Calculated properties

crystal	symmetry	case	theory	result	experiment
γ-Mg2GeO4	-	at 9 GPa	PBEsol	lowest optical phonon at the zone centre (negative if imaginary) 212.3 cm⁻¹; mean lattice thermal conductivity at 300 K 47.22 W/(m K); mean lattice thermal conductivity at 300 K with a single isotope of each element 49.97 W/(m K)	-
2H-VTe2	P63/mmc	-	r²SCAN+rVV10	lowest optical phonon at the zone centre (negative if imaginary) 21.55 cm⁻¹	-
γ-Si3N4	Fd-3m	+3% biaxial strain in the (111) plane	MACE-MPA-0 (machine-learned potential)	lowest optical phonon at the zone centre (negative if imaginary) 282.7 cm⁻¹	-
Ti2V2N3	C2/m	-	MACE-MPA-0 (machine-learned potential)	lowest optical phonon at the zone centre (negative if imaginary) 136.0 cm⁻¹	-
RbIn4	I4/mmm	-	HSE06	lowest optical phonon at the zone centre (negative if imaginary) 41.55 cm⁻¹	-
Ir3In2Al	P4/mmm	+2.4% biaxial strain in the (001) plane	r2SCAN	lowest optical phonon at the zone centre (negative if imaginary) 63.21 cm⁻¹	-
CaAlGaSe4	Ama2	-	r2SCAN	lowest optical phonon at the zone centre (negative if imaginary) 41.01 cm⁻¹; mean electronic relative permittivity 5.712; long-wavelength refractive index (mean over directions) 2.390	-
Mn4GaAl	Cmmm	-	r2SCAN	lowest optical phonon at the zone centre (negative if imaginary) 201.6 cm⁻¹	-
HfMoCN	P-6	-	PBEsol	lowest optical phonon at the zone centre (negative if imaginary) 119.3 cm⁻¹	-
In4NAs3	P3m1	at 6 GPa	GFN1-xTB (tight binding)	lowest optical phonon at the zone centre (negative if imaginary) -40.11 cm⁻¹	-
Al2BP3	P3m1	at 3 GPa	r2SCAN	lowest optical phonon at the zone centre (negative if imaginary) 96.24 cm⁻¹; mean lattice thermal conductivity at 300 K 38.01 W/(m K); lattice thermal conductivity across the c axis at 300 K 37.67 W/(m K); lattice thermal conductivity along the c axis at 300 K 38.69 W/(m K); mean lattice thermal conductivity at 300 K with a single isotope of each element 38.20 W/(m K)	-
Hg2SnGeP4	I-4	-	HSE06	lowest optical phonon at the zone centre (negative if imaginary) 41.55 cm⁻¹	-
zinc-blende SiGe	-	+2.4% biaxial strain in the (110) plane	Tersoff (force field)	lowest optical phonon at the zone centre (negative if imaginary) 418.5 cm⁻¹	-
1T-SnS2	-	-1.5% biaxial strain in the (0001) plane	r²SCAN+D3(BJ)	lowest optical phonon at the zone centre (negative if imaginary) 211.7 cm⁻¹; mean lattice thermal conductivity at 300 K 13.96 W/(m K); lattice thermal conductivity across the c axis at 300 K 19.83 W/(m K); lattice thermal conductivity along the c axis at 300 K 2.239 W/(m K); mean lattice thermal conductivity at 300 K with a single isotope of each element 14.37 W/(m K)	SnS2 (P-3m1): thermal conductivity = 3.45 W/(m K) (nanostructure, 16 nm, in the basal plane, 295 K, microfabricated thermoelectric measurement platform)
TiNbMo2	Pm	-	PBEsol	lowest optical phonon at the zone centre (negative if imaginary) 164.7 cm⁻¹; electron-phonon coupling constant λ 0.591; electrons' mean free path at 300 K 4.725 nm	-
MgCdIn4O8	F-43m	-	PET-MAD-S 1.6 (machine-learned potential)	lowest optical phonon at the zone centre (negative if imaginary) 82.32 cm⁻¹; mean lattice thermal conductivity at 300 K 12.27 W/(m K); mean lattice thermal conductivity at 300 K with a single isotope of each element 12.35 W/(m K)	-
KCuO	I4/mmm	+1.5% biaxial strain in the (001) plane	SevenNet-l3i5 (machine-learned potential)	lowest optical phonon at the zone centre (negative if imaginary) 57.93 cm⁻¹	-
BaSr2Tl3S3Cl3	Cm	-1% biaxial strain in the (001) plane	PBEsol	lowest optical phonon at the zone centre (negative if imaginary) 43.89 cm⁻¹; mean electronic relative permittivity 4.672; long-wavelength refractive index (mean over directions) 2.162	-
InGa5P3Sb3	P3m1	-3% biaxial strain in the (11-20) plane, other dimensions held	PET-MAD-S 1.6 (machine-learned potential)	lowest optical phonon at the zone centre (negative if imaginary) 23.59 cm⁻¹	-
LiAsN2	I-42d	-	PBEsol	lowest optical phonon at the zone centre (negative if imaginary) 283.2 cm⁻¹; mean electronic relative permittivity 5.048; long-wavelength refractive index (mean over directions) 2.247; birefringence (extraordinary less ordinary index) 0.104	-
SrMg2N2	P-3m1	-	r2SCAN	lowest optical phonon at the zone centre (negative if imaginary) 139.9 cm⁻¹; mean lattice thermal conductivity at 300 K 11.47 W/(m K); lattice thermal conductivity across the c axis at 300 K 12.87 W/(m K); lattice thermal conductivity along the c axis at 300 K 8.686 W/(m K); mean lattice thermal conductivity at 300 K with a single isotope of each element 11.67 W/(m K)	-
AuCuSi	F-43m	-	LDA	lowest optical phonon at the zone centre (negative if imaginary) 131.9 cm⁻¹	-
Z-phase TaCrN	-	-	HSE06	lowest optical phonon at the zone centre (negative if imaginary) 113.6 cm⁻¹	-
Cd3ZnSe4	I-42m	-	Stillinger-Weber (force field)	lowest optical phonon at the zone centre (negative if imaginary) 106.1 cm⁻¹	-